{"compound": "Lu2MnS4", "space_group": "#227", "method": "PBE", "cell volume per atom [Å³/atom]": 23.2, "measured": "volume = 23.26 Å³/atom (diffraction)"}
{"compound": "Lu3Ru2Ge3", "space_group": "Cmcm", "method": "r2SCAN", "cell volume per atom [Å³/atom]": 18.9}
{"compound": "La3GeN", "space_group": "#123", "method": "r2SCAN", "magnetic moment per atom [μB per atom]": 0.34}
{"compound": "Ba2BiO3I", "space_group": "#11", "method": "HSE06", "calculated bandgap [eV]": 4.39}
{"compound": "thallium(I) chloride", "space_group": "#225", "method": "HSE06+D3", "magnetic moment per atom [μB per atom]": 0.00}
{"compound": "GaAlP2", "space_group": "#160", "method": "r2SCAN", "formation enthalpy [eV/atom]": -0.63}
{"compound": "Li5FeN3", "space_group": "#9", "method": "r2SCAN", "cell volume per atom [Å³/atom]": 9.0}
{"compound": "Rb2LaLuO4", "space_group": "P2/m", "method": "r2SCAN", "cell volume per atom [Å³/atom]": 18.0}
{"compound": "Rb2CuScF6", "space_group": "Fm-3m", "method": "r2SCAN+rVV10", "ρ [g/cm3]": 4.34, "E_coh [eV/atom]": 4.73}
{"compound": "BiAlPoTe4", "space_group": "I-4", "method": "r2SCAN+rVV10", "ρ [g/cm3]": 6.46, "signed distance to the hull of all other phases (positive above) [meV atom⁻¹]": 80, "E_coh [eV/atom]": 2.89}
{"compound": "lithium hexafluoroferrate", "space_group": "#12", "method": "r2SCAN+U", "ρ [g/cm3]": 3.02}
{"compound": "CsTi4Hg4", "space_group": "#65", "method": "r2SCAN", "ρ [g/cm3]": 8.25, "signed distance to the hull of all other phases (positive above) [meV atom⁻¹]": 175, "E_coh [eV/atom]": 2.38, "DOS at EF [per eV per atom]": 0.83}
{"compound": "ilmenite cadmium metastannate", "space_group": "#148", "method": "r2SCAN", "formation enthalpy [eV/atom]": -1.64}
{"compound": "Cd2Hf3O8", "space_group": "#12", "method": "r2SCANh", "calculated smallest direct gap [eV]": 4.69, "calculated SOC-corrected band gap [eV]": 4.49, "ρ [g/cm3]": 8.17, "signed distance to the hull of all other phases (positive above) [meV atom⁻¹]": 94}
{"compound": "PbLu2Se4", "space_group": "#63", "method": "HSE06+D3", "magnetic moment per atom [μB per atom]": 0.00}
{"compound": "KTa2Se6", "space_group": "#71", "method": "r2SCAN+rVV10", "formation enthalpy [eV/atom]": -0.80}
{"compound": "CsBi2F7", "space_group": "C2/c", "method": "PBE", "formation enthalpy [eV/atom]": -2.49}
{"compound": "LiFe6PtN2", "space_group": "#71", "method": "r2SCAN", "largest atom-resolved magnetic moment [Bohr magnetons]": 3.07, "saturation magnetisation μ_0M_s [T]": 1.76, "magnitude of the spin polarization at the Fermi level [%]": 34, "energy of the lowest non-ferromagnetic order relative to the ferromagnetic state [meV per magnetic atom]": 81}
{"compound": "cadmium germanium phosphide chalcopyrite", "method": "HSEsol", "calculated bandgap [eV]": 1.77, "measured": "band gap = 1.8 eV"}
{"compound": "Ta5Ir2B12", "space_group": "#160", "method": "PBE", "formation enthalpy [eV/atom]": -0.54}
{"compound": "Bi2MnFeO6", "space_group": "#8", "method": "r2SCAN+U+rVV10", "calculated smallest direct gap [eV]": 0.99}
{"compound": "Mn2UO6", "space_group": "#136", "method": "r2SCAN+U", "largest atom-resolved magnetic moment [Bohr magnetons]": 3.35, "saturation magnetisation μ_0M_s [T]": 0.00, "energy of the lowest non-ferromagnetic order relative to the ferromagnetic state [meV per magnetic atom]": -9}
{"compound": "TiZn", "space_group": "#123", "method": "r2SCAN", "ρ [g/cm3]": 6.13, "E_coh [eV/atom]": 3.34, "DOS at EF [per eV per atom]": 0.48}
{"compound": "Ta4VSiB2", "space_group": "#140", "method": "PBE", "ρ [g/cm3]": 12.67, "signed distance to the hull of all other phases (positive above) [meV atom⁻¹]": -45, "E_coh [eV/atom]": 7.60, "DOS at EF [per eV per atom]": 0.35}